HSE06 hybrid DFT run on LiTl2FeF6 in Fm-3m, neutral F interstitial, 30-atom cell finished: computed widest gap near the Fermi level = 1.244 eV, computed gap between filled and empty levels = 1.244 eV, net spin moment of the cell = 16 μB, largest spin moment on one atom = 4.245 μB
HSE06+D3(BJ) run on Hf3ZrS7Se in P3m1, I(S) defect (site 1 of 7), 1 in 28 finished: computed widest gap near the Fermi level = 0.703 eV, computed gap between filled and empty levels = 0.000 eV
HSE06+D3(BJ) run on ScSbSeTe2 in P1 finished: computed widest gap near the Fermi level = 0.923 eV, computed gap between filled and empty levels = 0.923 eV
HISS run on In8As7Sb in R3, As(In)^0 defect (site 2 of 4), 32-atom cell finished: computed widest gap near the Fermi level = 0.705 eV, computed gap between filled and empty levels = 0.705 eV
DFT (PBEsol) run on Mg2In3GaO8 in R-3m, Zn(In) defect, 1 in 12 finished: computed widest gap near the Fermi level = 1.866 eV, computed gap between filled and empty levels = 0.000 eV
LDA+U run on LiNbO3-type ZnTiO3 in R3c, Bi(Ti) defect, 1 in 8 finished: computed widest gap near the Fermi level = 1.784 eV, computed gap between filled and empty levels = 0.000 eV; vs experiment: undoped ZnTiO3 (R-3): band gap = 3.1 eV
HSE06 hybrid DFT run on Mg2SiO4 in P-3m1, In(Si) defect, 12.5% In finished: computed widest gap near the Fermi level = 3.797 eV, computed gap between filled and empty levels = 2.092 eV, net spin moment of the cell = 1 μB, largest spin moment on one atom = 0.844 μB; vs experiment: undoped Mg2SiO4 (forsterite, Pnma): band gap = 8.4 eV (single crystal)
DD-PBE0 run on Cd5ZnS5Se in Cm, As substituting for S (site 1 of 5), 6.67% As (remark: doubtful: differences from other cells or methods may come from unequal k-meshes, smearings or other settings) finished: computed widest gap near the Fermi level = 0.996 eV
HSE06 hybrid DFT run on MgHg3Te4 in I-42m, Sb(Te) defect, 1 in 16 finished: computed widest gap near the Fermi level = 0.570 eV, computed gap between filled and empty levels = 0.000 eV
HSE06 hybrid DFT run on YSI, Cl substituting for S in a sheet, 1 in 12 finished: computed widest gap near the Fermi level = 3.449 eV, computed gap between filled and empty levels = 0.000 eV
MS0 run on LiNbO3-type MgTiO3 in R3c, P(Mg) defect, 1 in 8 (remark: doubtful) finished: computed widest gap near the Fermi level = 1.813 eV; vs experiment: undoped MgTiO3 (geikielite, R-3): band gap = 3.7 eV
HSE06 hybrid DFT run on CdSnCl6 in R-3, Cd(i)^0 defect, 32-atom cell (remark: doubtful) finished: computed widest gap near the Fermi level = 1.708 eV
DD-RSH-CAM run on CsBiSe2 in R-3m finished: computed widest gap near the Fermi level = 1.684 eV, computed gap between filled and empty levels = 1.684 eV
r2SCAN meta-GGA run on chalcopyrite CuGaTe2, Ti(Cu) defect, 1 in 8 (remark: doubtful: the moment doesn't fit the electron count, so bands are partly filled on this k-mesh) finished: computed widest gap near the Fermi level = 0.422 eV, computed gap between filled and empty levels = 0.000 eV; vs experiment: undoped CuGaTe2 (chalcopyrite, I-42d): band gap = 1.24 eV (direct)
HSE06+SOC run on Rb4MnBr6 in R-3c, Vac(Rb)^0 defect (6-fold site), 44-atom cell finished: computed widest gap near the Fermi level = 4.181 eV, computed gap between filled and empty levels = 0.098 eV, net spin moment of the cell = 19.03 μB, largest spin moment on one atom = 4.567 μB, largest orbital moment on one atom, in size = 0.010 μB
DFT-LDA run on GaS in R-3m, Ru(Ga) defect, 1 in 14 (remark: doubtful) finished: computed widest gap near the Fermi level = 0.353 eV; vs experiment: GaS (3-layer polytype, R-3m): band gap = 2.55 eV (film, room-temperature photoluminescence)
HSE06+D3(BJ) run on orthorhombic CuGeO3 in Pmma, H substituting for O (3-fold site), 1 in 18 (remark: not the ground state) finished: computed widest gap near the Fermi level = 1.582 eV, computed gap between filled and empty levels = 0.905 eV, net spin moment of the cell = 5 μB, largest spin moment on one atom = 0.778 μB; vs experiment: undoped CuGeO3 (Pmma): optical gap = 3.5 eV (roughly, at an unstated temperature, from the absorption edge)
HSE06 hybrid DFT run on Ga2Se2Te in I41md, Sc(Ga) defect, 1 in 12 finished: computed widest gap near the Fermi level = 2.535 eV, computed gap between filled and empty levels = 2.535 eV
sX-LDA run on Mg2InSbN4 in Pmn21 finished: computed widest gap near the Fermi level = 1.825 eV, computed gap between filled and empty levels = 1.825 eV
rMS-RPBEl run on Ga5AlN6 in Pm finished: computed widest gap near the Fermi level = 2.138 eV, computed gap between filled and empty levels = 2.138 eV
HISS run on CdHg2S3 in Cmc21 finished: computed widest gap near the Fermi level = 1.488 eV, computed gap between filled and empty levels = 1.488 eV
HSE06 hybrid DFT run on Li2AgBiCl6 in R3, Pb(Bi) defect, 1 in 4 finished: computed widest gap near the Fermi level = 3.688 eV, computed gap between filled and empty levels = 0.000 eV
HSE06 hybrid DFT run on chalcopyrite CuInSe2 in I-42d finished: computed widest gap near the Fermi level = 0.762 eV, computed gap between filled and empty levels = 0.762 eV; vs experiment: band gap = 1.04 eV (chalcopyrite)
MGGAC run on RbKNaSb in P-3m1 finished: computed widest gap near the Fermi level = 1.300 eV, computed gap between filled and empty levels = 1.300 eV